We ran r2SCAN and r2SCAN+rVV10 on BiCdO2Cl (P21/m) and found that its static k value is 14.7. When NaMo2(PO4)3 (C2) is calculated with r2SCAN+U and HSE06, the static k value is 8.6. We ran r2SCAN meta-GGA on spinel zinc gallate (Fd-3m) and found that its static k value is 10.5. As measured, ZnGa2O4 (Fd-3m) has a static permittivity of 9.8 (spinel, at 9 GHz, depends on ceramic density). We ran r2SCAN meta-GGA on potassium orthogermanate (P-1) and found that its static k value is 7.5. We ran r2SCAN meta-GGA on Ba2Zn7F18 (P-1) and found that its static k value is 9.5. We ran r2SCAN meta-GGA on PbTaF7 (P21/m) and found that its static k value is 19.1. We ran r2SCAN meta-GGA on Ba2Nb2TeO10 (Pbca) and found that its static k value is 16.0. We ran r2SCAN and r2SCAN+rVV10 on C16H10CdCl2N10S2 (P-1) and found that its static k value is 4.1. We ran r2SCAN and r2SCAN+rVV10 on chalcostibite CuSbS2 (Pnma) and found that its static k value is 23.0. As measured, it has a static permittivity of 100 (295 K, at 10 GHz, along chain axis). We ran r2SCAN and HSE06 on Sr3CoON2 (P4/mmm) and found that its static k value is 16.9. When KLiSi2O5 (P21) is calculated with r2SCAN meta-GGA, the static k value is 6.5. We ran PBEsol+U on CaCuO2 (Cmmm) and found that its static k value is 17.6. We ran r2SCAN meta-GGA on NaNbS2 (P63/mmc) and found that its static k value is 12.1. When perovskite lutetium chromite is calculated with r2SCAN+U and HSE06, the static k value is 15.6. In the lab, it shows a static permittivity of 20 (polycrystal, impedance spectroscopy). We ran r2SCAN and r2SCAN+rVV10 on ZnIn2TeS3 (P1) and found that its static k value is 9.9. When Tl3PbCl5 (P41) is calculated with r2SCAN and r2SCAN+rVV10, the static k value is 29.3.